Simulation summary

Compound	Symmetry	System	Theory	Average volume per atom [Å3/atom]	experiment
Ag₂ZnTiTe₄	I4̄	-	r²SCAN	30.8	-
TiPtAl	P6₃/mmc	-	EAM (force field)	16.5	-
AgSc₂In	Pmmm	-	GGA-PBEsol	20.5	-
CsZnAgSe₂	Cmme	-	GGA-PBEsol	28.1	-
TaPO	P2₁/c	-	SevenNet-0 (machine-learned potential)	14.5	-
Rb₂Zn₂OSeS	Cm	-	r²SCAN	23.1	-
NaMoTl₂F₆	Fm3̄m	-	SevenNet-0 (machine-learned potential)	17.3	volume 16.17 Å³/atom (diffraction)
Cs2Pd2CoS4	Fmmm	-	N12	25.9	-
Pb₂CdS₃	Immm	-	SevenNet-0 (machine-learned potential)	25.0	-
Hf₃NbC₄	Cmmm	-	MACE-MPA-0 (machine-learned potential)	12.2	-
ordered Sr₀.₅Ca₀.₅Sb₂	P1̄	biaxially strained by +0.5% in the (001) plane	PET-OMat-S (machine-learned potential)	31.1	-
Heusler LiRhGa₂	-	-	MS2	13.5	volume 13.55 Å³/atom (diffraction)
HfIr₂Ga	I4/mmm	biaxially strained by -2.4% in the (001) plane	r²SCAN	15.2	-
Ir₅LiAl₄	P4/mmm	-	PET-MAD-S 1.6 (machine-learned potential)	13.2	-
Na₃TeF	Pm3̄m	biaxially strained by -1.6% in the (001) plane	LDA	18.6	-
Sr₂AgMg	Amm2	-	r²SCAN	35.5	-